Simulation summary

According to the study of adsorption in HSE06+D4 (starting from r²SCAN+rVV10's structures), the (010) Cd2 Mg1 Se3 surface in Imm2 has a ΔE_ads of O (HSE06-D4) of 2.15 eV, a ΔE_ads of S (HSE06-D4) of 0.89 eV and a difference in adsorption energies ΔE_ads(O) − ΔE_ads(S) from D4-corrected HSE06 of 1.258 eV.
According to r²SCAN+rVV10, the (001) Hg7 In32 Pt1 Se24 surface in P1 has a specific surface energy of 0.43 J m-2.
According to hybrid DFT (HSE06), Ag1 Cd2 In1 S4 in Pmn21 (carriers: holes) has a m_h* in the lightest direction (HSE06) of 0.95 mₑ, a m_h* in the heaviest direction (HSE06) of 1.67 mₑ, an assured hole density-of-states effective mass (HSE06) of 1.53 mₑ, a HSE06 hole complexity factor of 1.3, an assured valence-band Fermi surface complexity factor N_v*K* from HSE06 of 1.3 and a minimum same-k energy spacing between the topmost valence band and the next near the valence band maximum in HSE06 of 0.02 eV.
At the RPA, on RPBE's structures level, the (001) Mo3 Nb4 Ti1 surface in Pmmm (sites: 2) shows a RPA adsorption energy of CO of -2.75 eV.
At the r²SCAN+rVV10 level, a neutral Se vacancy in BaNd4Se6 in Cmcm (remark: 4f moments left out) shows a change in net spin moment caused by a single vacancy of 0.00 μ_B.
At the DFT (r2SCAN) level, Bi1 Ge2 Sr2 in Cmmm shows a shear modulus of elasticity of 17 GPa and a Young's modulus of 44 GPa.
At the DFT (r2SCAN) level, V6Mo5Ir in Immm shows a formation energy of -0.27 eV/atom.
According to DFT (r2SCAN), the (11-20) Chevrel-phase NaMo6Se8 surface has a work function Φ of 5.28 eV.
At the DFT (r2SCAN) level, the (110) Bi1 Cu5 Y12 surface in Immm shows a specific surface energy of 0.96 J m-2.
At the hybrid DFT (HSE06) level, Sb2Te2S in Pnma shows a computed VBM–CBM gap of 0.65 eV.
At the hybrid DFT (HSE06) level, Cd1 P4 Si2 Sr1 in I-4 shows a computed VBM–CBM gap of 1.00 eV.
According to DFT (r2SCAN), the (001) Ca4 Sb2 Te1 surface in I-42d has a specific surface energy of 0.68 J m-2.
According to r²SCAN+rVV10, Cd2 In1 Sc3 in P-3m1 (remark: 62% if the elements aren't told apart) has an area fraction of the dominant facet family in the Wulff shape of 36 %.
According to r²SCAN+rVV10, Ba1 Pd2 Zn2 in Fddd has a formation energy of -0.52 eV/atom.
According to r²SCAN+rVV10, Ba4 Sb4 Sn1 in P42/nmc has a computed E_g (direct) of 0.13 eV and a computed band gap with SOC of 0.00 eV.
At the DFT (r2SCAN) level, the (10-10) C14 MgZn2 surface shows a work function Φ of 3.99 eV.
At the r²SCAN+U level, Mn1 O4 Si1 Zn1 in R-3 shows a cell volume per atom of 13.0 Å^3/atom.
At the G0W0 from r²SCAN level, B1 Be1 Li1 O3 in P-1 shows a computed G0W0 band gap of 9.91 eV.
According to r²SCAN+rVV10, Ba2 Ge1 Se2 Te2 in P21/m has a cell volume per atom of 33.9 Å^3/atom. In the lab, Ba2 Ge1 Se2 Te2 (P21/m) shows a volume of 33.13 Å³/atom (diffraction).
According to HSE06 with spin-orbit coupling where it matters, averaged at 300 K, over all directions, 3C-SiC has an avg. m_h* at the HSE06 level of 0.68 mₑ. In experiments on it, the hole mass is 0.45 m_e (3C).
At the the study of doping limits (r²SCAN, against HSE06's band edges) level, H1 In1 O2 in Pmn21 shows an n-type doping limit below the conduction band minimum of -0.38 eV.
At the DFT (r2SCAN) level, Li1 Si24 Ta11 in C2 shows a density ρ of 8.57 g/cm³, an energy above the convex hull of competing phases of 40 meV/atom, a cohesive energy E_c of 5.98 eV/atom and a D(E_F) of 0.25 per eV per atom.
According to DFT (r2SCAN), TaAuBe in Pnma has a shear modulus of elasticity of 114 GPa and a Young's modulus of 288 GPa.
According to DFT (r2SCAN), HfNiBi in F-43m has a density ρ of 12.35 g/cm³, an energy above the convex hull of competing phases of 158 meV/atom, a cohesive energy E_c of 4.67 eV/atom and a D(E_F) of 0.56 per eV per atom.